DFT results

At the GW (G₀W₀@PBEsol) level, 2H-SiC (P63mc, hexagonal) (-0.8% biaxial strain in the (11-20) plane) shows a theoretical bandgap energy of 3.11 eV. When unstrained SiC (2H, P63mc) is measured, the band gap is 3.2 eV.
At the DFT-LDA level, ilmenite NaSbO3 shows a theoretical bandgap energy of 2.71 eV. Experiment gives it a band gap of 3.6 eV (ilmenite).
At the DFT (PBEsol) level, tetragonal GeO2 shows a theoretical bandgap energy of 1.56 eV. As measured, it has an optical gap of 5.35 eV (rutile, direct-allowed transition).
According to HSE06@PBE, ordered Ga0.5Al0.5N (P4/mmm, tetragonal) (+2.4% biaxial strain in the (001) plane, other dimensions held) has a theoretical bandgap energy of 2.01 eV.
According to GW (G₀W₀@PBEsol), cristobalite-type BAsO4 (I-4) (+1.5% biaxial strain in the (001) plane) has a theoretical bandgap energy of 7.67 eV.
At the HSE06 hybrid DFT level, TiBr2 (Fm-3m, cubic) shows a theoretical bandgap energy of 2.96 eV.
According to HSE06@PBE, SrCl2 (Pnnm, orthorhombic) has a theoretical bandgap energy of 6.73 eV. Experimentally, SrCl2 (Fm-3m) has a band gap of 7.5 eV.
At the MS2 level, AlB2-type VB2 shows a theoretical bandgap energy of 0.00 eV. When it is measured, the band gap is 0 eV (a metal, no gap).
According to HSE06 hybrid DFT, zinc-blende AlAs has a theoretical bandgap energy of 2.12 eV. When AlAs (F-43m) is measured, the band gap is 2.16 eV (cubic, indirect).
At the PBE0@PBE level, ordered Mg0.5Cd0.5S (P3m1, trigonal) (+3% uniaxial strain along [0001]) shows a theoretical bandgap energy of 3.57 eV.
At the r2SCAN meta-GGA level, Ti2CS MAX phase (at 5 GPa) shows a theoretical bandgap energy of 0.00 eV. As measured, Ti2CS (MAX phase, P63/mmc) at ambient pressure has a band gap of 0 eV (a metal, no gap).
According to GLLB-SC, beta-cristobalite SiO2 (I-42d, tetragonal) (+0.75% biaxial strain in the (001) plane) has a theoretical bandgap energy of 10.31 eV. Experimentally, unstrained SiO2 (phase not stated) has a band gap of 9.0 eV (300 K).
At the GW (G₀W₀@PBE) level, B1 MgSe shows a theoretical bandgap energy of 2.92 eV. In the lab, MgSe (zinc blende, F-43m) shows a band gap of 4.05 eV (300 K).
According to PBE+rVV10L, hexagonal TaB2 has a theoretical bandgap energy of 0.00 eV. In experiments on it, the band gap is 0 eV (metallic, no gap).
At the DFT (PBEsol) level, zinc-blende GaAs (F-43m, cubic) (at 8 GPa) shows a theoretical bandgap energy of 1.14 eV. Experiment gives GaAs (cubic, F-43m) at ambient pressure a band gap of 1.42 eV (direct).
At the HSE06@PBE level, cubic perovskite HgCsF3 shows a theoretical bandgap energy of 2.58 eV.